First-principles data

| Compound | Symmetry | Case | Theory | Remark | Volume [Å³/atom] | measured |
|---|---|---|---|---|---|---|
| hexagonal cadmium telluride (CdTe) | P6422 | - | r2SCAN meta-GGA | - | 31 | CdTe (F-43m): volume = 34.01 Å³/atom (diffraction) |
| triclinic PbMoSe4 | P-1 | - | DFT (PBEsol) | - | 25 | - |
| monoclinic MoWSb3 | Cm | 4 GPa | SOGGA11 | - | 21 | - |
| monoclinic Sr2WTiO6 | C2/m | - | DFT (PBEsol) | - | 12 | - |
| monoclinic NiAgCu6 | P2/m | 7.5 GPa | EAM (force field) | - | 12 | - |
| trigonal ordered Zr0.2Ti0.8Se2 | P-3m1 | 3 GPa | r2SCAN+D3(BJ) | - | 21 | - |
| PuIn2 | Cmmm | +1.5% biaxial strain in the (100) plane | r2SCAN meta-GGA | not the ground state; doubtful: it relaxed to a cell whose proportions differ from the given one's by over 8% | 26 | - |
| Ti3Fe4Ga | P4/mmm | +3% biaxial strain in the (001) plane | r2SCAN meta-GGA | - | 13 | - |